Calculated properties

Experimentally, Mg0.25Zn0.75O (alloy, wurtzite, P63mc) has a band gap of 3.8 eV (film, 300 K, optical absorption). Within PBEsol+U, the magnesium zinc oxide MgZn3O4 (Pmm2, no. 25) is found to have a computed smallest valence-to-conduction band gap at the same k-point of 1.510 eV. the cadmium zinc sulfide CdZn2S3 (Imm2, no. 44) ((100) in-plane biaxial strain of +1%, no out-of-plane cell relaxation) was studied in PBEsol, where its computed smallest valence-to-conduction band gap at the same k-point equals 1.354 eV. AuNaClBr (R3m, no. 160) was studied in PBE (remark: doubtful: the gap is so narrow that the bands may be crossed or inverted), where its computed smallest valence-to-conduction band gap at the same k-point equals 0.095 eV. Measurements on unstrained InP (F-43m) find a band gap of 1.34 eV (298 K). Within HSE06@PBE, indium monophosphide (InP) (-3% isotropic strain within the (001) plane) is found to have a computed smallest valence-to-conduction band gap at the same k-point of 1.177 eV. When HfO2 (P21/c) is measured, the smallest direct gap is 5.61 eV (monoclinic, powder, 300 K, diffuse reflectance). Within r2SCAN, monoclinic hafnium(IV) oxide is found to have a computed smallest valence-to-conduction band gap at the same k-point of 4.708 eV. Within r2SCAN, Al2PAs (R3m, no. 160) (+1.2% isotropic strain within the (0001) plane) is found to have a computed smallest valence-to-conduction band gap at the same k-point of 2.572 eV. Within GW (G0W0 from PBEsol), Mg2AsI (R3m, no. 160) (-1.5% [11-20] uniaxial strain) is found to have a computed smallest valence-to-conduction band gap at the same k-point of 1.543 eV. La2BeSb2Te (P-6m2, no. 187) (under 6 GPa pressure) was studied in HSE06@PBE, where its computed smallest valence-to-conduction band gap at the same k-point equals 1.178 eV. NaLaTi2O6 (P4/mmm) (-1.2% uniaxial strain along [010]) was studied in PBE, where its computed smallest valence-to-conduction band gap at the same k-point equals 2.119 eV. Within HSE06, TiGe (F-43m) (remark: doubtful: the step to a band edge, which was taken from another method's bands, may not hold here) is found to have a computed smallest valence-to-conduction band gap at the same k-point of 0.736 eV. Cs2AgYCl6 (Fm-3m) (+2% biaxial strain in the (001) plane) was studied in HSE06@PBE, where its computed smallest valence-to-conduction band gap at the same k-point equals 5.854 eV. LuYSi2O7 (C2, no. 5) was studied in LDA, where its computed smallest valence-to-conduction band gap at the same k-point equals 4.517 eV.